First-principles data

* Nb2SrBa3O9 (P-3m1): r²SCAN+D3(BJ)+SOC average volume per atom 15 A^3/atom [experiment: Nb2SrBa3O9 (P63/mmc): volume 16.33 Å³/atom (diffraction)]
* BiSnInAu2Sb (P-4m2): PBEsol average volume per atom 26 A^3/atom
* ordered Ba0.5Ca1.5La (P4/mmm): r²SCAN+SOC average volume per atom 45 A^3/atom
* CdAg2SiS4 (Pmn2_1), (010) biaxial strain, ε = -2.4%: r²SCAN+D3(BJ)+SOC average volume per atom 21 A^3/atom
* ordered AlAs0.75Sb0.25 (Amm2): r2SCAN average volume per atom 24 A^3/atom
* ScYN2 (C2/m): BEEF-vdW average volume per atom 13 A^3/atom
* CoMo (P4/mmm), (001) biaxial strain, ε = +2%: r2SCAN average volume per atom 13 A^3/atom
* GePtS2Se2 (Imm2): PBEsol average volume per atom 21 A^3/atom
* Ti3C2Al (P6_3/mmc): r2SCAN average volume per atom 13 A^3/atom
* ordered YGa1.5Al1.5 (Pmmm): LDA average volume per atom 18 A^3/atom
* V3AlC2 (P63/mmc): PET-MAD-S 1.6 (machine-learned potential) average volume per atom 11 A^3/atom
* ScLuS2BrCl (Pmm2): r²SCAN+D3(BJ) average volume per atom 25 A^3/atom
* wurtzite MgTe (P63mc): SevenNet-0 (machine-learned potential) average volume per atom 35 A^3/atom [experiment: volume 32.42 Å³/atom (diffraction)]
* TaVGa (Imma), +1% biaxial strain in the (100) plane: HSE12s average volume per atom 15 A^3/atom
* Al3CuLu2 (Cm): r2SCAN average volume per atom 19 A^3/atom
* NiMnO2 (Cmmm), at p = 4 GPa: rigid-ion Morse (force field) average volume per atom 10 A^3/atom
* AuAgY2Te (P-6m2), at p = 3 GPa: PBEsol average volume per atom 25 A^3/atom
* Zn4AuZr (P6/mmm), (11-20) biaxial strain, ε = +1.6%: PBEsol average volume per atom 16 A^3/atom
* VMgCaI6 (P312), (0001) biaxial strain, ε = +1%: HSE06+D3 average volume per atom 37 A^3/atom
* Zn3Hg3Se4Te2 (Cm), at p = 1.5 GPa: Stillinger-Weber (force field) average volume per atom 27 A^3/atom
* CaAg2O4 (I41/a): SevenNet-l3i5 (machine-learned potential) average volume per atom 13 A^3/atom
* BaGeSb (P-6m2): r2SCAN average volume per atom 33 A^3/atom
* Pd2ZrMg (Fm-3m): rVV10 average volume per atom 18 A^3/atom
* TiMo3 (Immm): BEEF-vdW average volume per atom 16 A^3/atom